{"formula": "MgRh2Ni", "sg": "I-4m2", "xc": "PBEsol", "elastic Debye temperature [K]": 420.3}
{"formula": "ordered Mg0.5Cd0.5S", "sg": "P-4m2", "xc": "TM", "volume [Å³ per atom]": 23.7}
{"formula": "Li8PtO6", "sg": "R-3", "case": "N substituting for O, 16.7% N", "xc": "WC", "net spin moment of the cell [μB]": 1, "largest spin moment on one atom [μB]": 0.616}
{"formula": "thortveitite-type Sc2Ge2O7", "case": "substitutional chromium impurity at the germanium site (Cr_{Ge}), substituted fraction x = 1/6", "xc": "optB88-vdW", "remark": "doubtful: it includes the strain energy of another functional's geometry", "substitution energy [eV]": -1.29}
{"formula": "Cr23C6", "sg": "Fm-3m", "case": "B substituting for C, 1 in 6", "xc": "HSE06", "density of states within about 0.4 eV of the Fermi level [states/eV per atom]": 0.506}
{"formula": "RbKCl2F12", "sg": "R-3", "xc": "mBEEF", "hole mass (harmonic mean over directions) [m_e]": 6.038}
{"formula": "Mn2AlO6", "case": "(10-10) thin film, thickness t ≈ 8 Å (ordered-cell indices)", "xc": "HSE06", "ionization potential [eV]": 6.73}
{"formula": "hexagonal V5Si3", "xc": "PBEsol", "density of states within about 0.4 eV of the Fermi level [states/eV per atom]": 0.937, "largest spin moment on one atom [μB]": 0.000, "spin polarisation near the Fermi level [%]": 0.91}
{"formula": "CdBr2", "case": "substitutional zinc impurity at the cadmium site (Zn_{Cd}) in a sheet, substituted fraction x = 1/12", "xc": "HSE06", "electron affinity [eV]": 3.54}
{"formula": "BaZrO3", "sg": "R-3c", "xc": "HSE06", "calculated band gap [eV]": 4.74, "experiment": "BaZrO3 (cubic perovskite, Pm-3m): band gap = 5.3 eV"}
{"formula": "BaAu2SnSe3S", "sg": "P1", "xc": "r2SCAN", "calculated band gap [eV]": 1.11}
{"formula": "CaLaRh2", "sg": "P4/mmm", "case": "neutral vacant calcium site (Va_{Ca}), 32-atom supercell, elemental reference states", "xc": "PBEsol", "formation energy [eV]": 2.67}
{"formula": "Y2Ni4ZnAs3", "sg": "P-4m2", "case": "neutral vacant nickel site (Va_{Ni}) (site 3 of 3), cell size N_atoms = 30", "xc": "r2SCAN+rVV10", "density of states within about 0.4 eV of the Fermi level [states/eV per atom]": 0.551}
{"formula": "NbC", "sg": "P-6m2", "xc": "OFR2", "volume [Å³ per atom]": 11.5, "experiment": "NbC (Fm-3m): volume = 11.16 Å³/atom (diffraction)"}
{"formula": "Ba2Pt2Al", "sg": "R-3m", "case": "(11-20) surface, slab thickness = 4.4 Å", "xc": "HISS", "remark": "doubtful: it includes the strain energy of another functional's geometry", "surface energy [J/m²]": 0.62}
{"formula": "Cu2CdGeSTe3", "sg": "Cm", "case": "(010) surface, 8.4 Å film", "xc": "PBEsol", "electron affinity [eV]": 3.99}
{"formula": "Al2AsSb", "sg": "I-42d", "xc": "SOGGA11-X", "bulk modulus [GPa]": 67}
{"formula": "InAl2AsSb2", "sg": "Imm2", "case": "(010) surface, slab thickness = 12.9 Å", "xc": "HISS+SOC", "remark": "doubtful: it includes the strain energy of another functional's geometry", "surface energy [J/m²]": 0.66}
{"formula": "Sr2Cu2CoO2S2", "sg": "I4/mmm", "case": "(100) surface, slab thickness = 5.7 Å", "xc": "PBEsol+DMFT", "calculated band gap [eV]": 0.00}
{"formula": "PdHF6", "sg": "C2/m", "xc": "PBEsol+DMFT", "largest lasting moment of a d shell in the paramagnet [μB]": 0.589, "largest instantaneous moment of a d shell [μB]": 1.326}
{"formula": "GaF3", "sg": "R-3c", "case": "neutral F vacancy, 32-atom cell", "xc": "PBEsol", "net spin moment of the cell [μB]": 0.926, "largest spin moment on one atom [μB]": 0.052}
{"formula": "Ga2BiSbO8", "sg": "Cmmm", "case": "(010) surface, slab thickness = 10.0 Å", "xc": "PBEsol", "surface energy [J/m²]": 0.59}
{"formula": "TaB", "sg": "Cmcm", "case": "(100) surface, slab thickness = 4.9 Å", "xc": "BEEF-vdW", "remark": "doubtful: it includes the strain energy of another functional's geometry", "surface energy [J/m²]": 4.26}
{"formula": "Mg3Ga", "sg": "Cmcm", "xc": "LDA", "calculated band gap [eV]": 0.00}
{"formula": "Mg3RuPd2Ge3", "sg": "P-62m", "xc": "HSE06", "density of states within about 0.4 eV of the Fermi level [states/eV per atom]": 0.348}
{"formula": "MnRhNiGa", "sg": "F-43m", "case": "(110) surface, slab thickness = 8.3 Å", "xc": "HSE06", "density of states within about 0.2 eV of the Fermi level [states/eV per atom]": 0.289, "spin polarisation near the Fermi level [%]": 18.36, "largest spin moment on one atom [μB]": 4.365}
{"formula": "BaAg2SnS3Se", "sg": "P1", "xc": "HSE06", "calculated widest gap near the Fermi level [eV]": 1.329, "calculated gap between filled and empty levels [eV]": 1.329}
{"formula": "Mg8Pd2Ag4SnSi", "sg": "C2/m", "xc": "PBEsol", "density [g/cm³]": 5.786, "mean distance to the nearest neighbour [Å]": 2.751, "lattice constant a [Å]": 15.55, "lattice constant b [Å]": 4.625, "lattice constant c [Å]": 7.983, "β of the conventional cell [°]": 99.99}
{"formula": "La5YIn6", "sg": "C2/m", "xc": "HSE12s", "density of states within about 0.4 eV of the Fermi level [states/eV per atom]": 0.504}
{"formula": "Ba2MgAsSb", "sg": "Cmc21", "case": "(100) surface, slab thickness = 4.7 Å", "xc": "HISS+SOC", "calculated smallest direct gap [eV]": 1.494}
{"formula": "H8CdCuO4Cl4", "sg": "P-1", "case": "substitutional sulfur impurity at the oxygen site (S_{O}) (2-fold site), substituted fraction x = 1/8", "xc": "LDA", "net spin moment of the cell [μB]": 0.000, "largest spin moment on one atom [μB]": 0.000}
{"formula": "Sr2PtCd3Ga4", "sg": "P-4m2", "xc": "r2SCAN", "density [g/cm³]": 7.191, "mean distance to the nearest neighbour [Å]": 2.824, "mean distance from Ga to its 4 nearest neighbours [Å]": 2.674}